{"compound": "AlCuSiSe4", "space_group": "No. 82", "method": "DFT (PBEsol)", "atomic volume [Å^3/atom]": 22.6}
{"compound": "Ni2Al intermetallic", "space_group": "No. 36", "system": "at 5 GPa", "method": "DFT (PBEsol)", "atomic volume [Å^3/atom]": 11.3}
{"compound": "lithium tetraselenophosphate", "space_group": "No. 121", "method": "DFT (LDA)", "atomic volume [Å^3/atom]": 21.4}
{"compound": "RhCo4", "space_group": "R-3m", "method": "DFT (PBEsol)", "atomic volume [Å^3/atom]": 11.3}
{"compound": "InGa5P3Sb3", "space_group": "P3m1", "method": "hybrid DFT (HSE06)", "atomic volume [Å^3/atom]": 25.5}
{"compound": "ordered Hf0.75Ti0.25N", "space_group": "No. 123", "method": "DFT (r2SCAN)", "atomic volume [Å^3/atom]": 11.2}
{"compound": "C49 titanium disilicide", "observed": "TiSi2 (Fddd): volume = 14.14 Å³/atom (diffraction)", "method": "DFT (PBEsol)", "atomic volume [Å^3/atom]": 13.9}
{"compound": "ordered In0.75Ga0.25Sb0.5As0.5", "space_group": "No. 156", "method": "MS2", "atomic volume [Å^3/atom]": 29.9}
{"compound": "indium(II) telluride", "space_group": "No. 71", "observed": "InTe (Fm-3m): volume = 29.22 Å³/atom (diffraction)", "method": "PET-OMAD-S (machine-learned potential)", "atomic volume [Å^3/atom]": 29.0}
{"compound": "In6N2AsPSb2", "space_group": "No. 8", "method": "hybrid DFT (HSE06)", "atomic volume [Å^3/atom]": 25.2}
{"compound": "Si2Cl", "space_group": "R-3m", "method": "r2SCAN+rVV10", "atomic volume [Å^3/atom]": 23.1}
{"compound": "CuAu-ordered CuInS2", "space_group": "P-4m2", "observed": "CuInS2 (I-42d): volume = 21.04 Å³/atom (diffraction)", "method": "DFT (PBEsol)", "atomic volume [Å^3/atom]": 20.8}